Calculated properties

- ZrSiC2 in P3m1, +1.5% biaxial strain in the (0001) plane, other dimensions held: rVV10 calculated minimum direct energy gap 0.512 eV
- ordered Hf0.8Zr0.2S2 in C2/m, sheared by +4.5% between the [010] and [001] axes: GW (G0W0 from PBEsol) calculated minimum direct energy gap 1.802 eV
- Cl6CsI in R-3: DD-RSH-CAM calculated minimum direct energy gap 4.500 eV, median energy of optical transitions 6.899 eV
- N in P-1, uniaxial strain ∥ [010]: -0.75%: r²SCANh calculated minimum direct energy gap 8.704 eV; vs observed: N2 (Pa-3): optical gap 8.5 eV (film, 6 K, VUV absorption)
- MgS3Si in C2/c: DFT-HSE06 calculated minimum direct energy gap 3.134 eV
- CdS4Sc2 in R-3m: SCAN0 calculated minimum direct energy gap 4.415 eV; vs observed: CdS4Sc2 (spinel, Fd-3m): optical gap 2.3 eV (optical absorption)
- Rb3KHg2Pb2 in Pm: HSEsol calculated minimum direct energy gap 0.609 eV
- ordered Sn0.5Ge0.5S0.5Te0.5 in Pm, uniaxial strain ∥ [010]: +1.5%: DFT-HSE06 calculated minimum direct energy gap 1.014 eV, hole effective mass mh* harmonically averaged over directions 0.241 m_0
- 15R-SZn in R3m, sheared by +2.25% between the [1-100] and [11-20] axes: MS1 calculated minimum direct energy gap 2.714 eV; vs observed: SZn (sphalerite, F-43m): band gap 3.8 eV (p-type)
- ordered ZnS0.5Se0.5 in Cm, uniaxial strain ∥ [100]: +0.5%: MS2 calculated minimum direct energy gap 1.999 eV
- InS2Sb in C2/m: sX-LDA calculated minimum direct energy gap 1.011 eV
- ordered In0.25Al0.75S in P6_3mc: DFT (LDA) calculated minimum direct energy gap 1.975 eV
- GaInO3 in C2/c: r²SCANh calculated minimum direct energy gap 3.092 eV; vs observed: GaInO3 (β-Ga2O3 type, C2/m): band gap 3.3 eV (approximate)
- Kr in Im-3m, under 3 GPa pressure: r²SCAN+D3(BJ) calculated minimum direct energy gap 8.307 eV; vs observed: Kr (Fm-3m) at ambient pressure: band gap 11.59 eV
- C6H6INO in P2_1: HSE06+D3 calculated minimum direct energy gap 4.648 eV
- ordered Sn0.5Ge0.5S0.5Se1.5 in P3m1, biaxially strained by +2.4% in the (0001) plane: HSE06+D3 calculated minimum direct energy gap 1.079 eV, E_strain 12.01 meV atom⁻¹, avg. in-plane stress (+ = tension) 3.275 GPa
- BePbS4Zn2 in P3m1: DFT-HSE06 calculated minimum direct energy gap 1.900 eV, hole effective mass mh* harmonically averaged over directions 0.546 m_0
- AlB6N7 in R3: TASK calculated minimum direct energy gap 5.538 eV
- InPbGaF6 in P312: SOGGA11-X calculated minimum direct energy gap 5.745 eV, median energy of optical transitions 10.00 eV
- MgTe7Zn6 in R3m: DFT-r2SCAN calculated minimum direct energy gap 1.816 eV
- O7Sb4Se in P-1: HSE06+D3(BJ) calculated minimum direct energy gap 1.012 eV
- AlGaInTe3 in Cm, biaxially strained by +1.6% in the (001) plane: r²SCAN+D3(BJ) calculated minimum direct energy gap 1.486 eV
- Sb4Se7Si in P-3m1: r²SCAN+rVV10 calculated minimum direct energy gap 0.166 eV
- CS14 in R-3m: GW (G0W0 from PBE) calculated minimum direct energy gap 4.369 eV
- AlAsGa2N2 in C222_1: DFT (LDA) calculated minimum direct energy gap 0.977 eV
- AgCdInMgS4 in Cm, sheared by +1.8% between the [001] and [010] axes: DFT-HSE06 calculated minimum direct energy gap 1.557 eV, median energy of optical transitions 7.014 eV
- La4PdO7 in C2/m: GW (G0W0 from r²SCAN) calculated minimum direct energy gap 2.595 eV
- Ca2OF2 in P-3m1: DFT-HSE06 calculated minimum direct energy gap 6.629 eV, Voigt–Reuss–Hill shear modulus 41.44 GPa, modulus of elasticity (Hill average) 107.1 GPa, single-crystal elastic constant C11 155.9 GPa, single-crystal elastic constant C12 76.99 GPa, single-crystal elastic constant C13 60.82 GPa
- AuCs3Ge4 in Pmmn, biaxially strained by -1.2% in the (001) plane: DFT-PBEsol calculated minimum direct energy gap 0.970 eV
- F2O6P2Zr in P-3m1: DD-RSH-CAM calculated minimum direct energy gap 8.634 eV
- C6H6In2Br2Se4 in P-1, under 1 GPa pressure: rVV10 calculated minimum direct energy gap 2.433 eV
- ordered Rb0.8Na0.2I in Immm: TPSSh calculated minimum direct energy gap 4.767 eV